ZrW₃TiC₅ (space group R3m), at 3 GPa by DFT-PBEsol => volume change -0.884 %
CdZnSn2O6 (space group R3) by DFT (r2SCAN) => formation energy -1.67 eV/atom
TiSi (space group Cmmm), +3% biaxial strain in the (010) plane by RPBE (remark: without LO-TO splitting) => ω_max(Γ) 321 cm⁻¹
Al, at 8 GPa by revTPSS => atomic volume 14.9 Å³ per atom; vs experimental value: Al (Fm-3m) at ambient pressure: volume = 16.41 Å³/atom (diffraction)
w-BN (space group P63mc), +1.5% biaxial strain in the (0001) plane by DFT-PBEsol => strain perpendicular to the (0001) plane -0.164 %
HfO₂ (space group P3₁21) by DFT-PBEsol (remark: doubtful) => average nearest-neighbour interatomic distance 1.932 Å, cell parameter a 6.119 Å, lattice parameter c 6.715 Å, mean bond length between the Hf site and its 4 nearest neighbours 1.933 Å
TiGe (space group R-3m) by DFT-PBE => mass per unit volume 6.085 g/cm3, average nearest-neighbour interatomic distance 2.757 Å, cell parameter a 2.964 Å, lattice parameter c 12.97 Å, mean bond length between the Ge site and its 12 nearest neighbours 2.860 Å; vs experimental value: TiGe (orthorhombic, Pmm2): density = 5.86 g/cm³
GeBi₃SbTe₇ (space group P3m1) by DFT-PBEsol => directionally averaged hole effective mass (harmonic mean) 0.094 m_e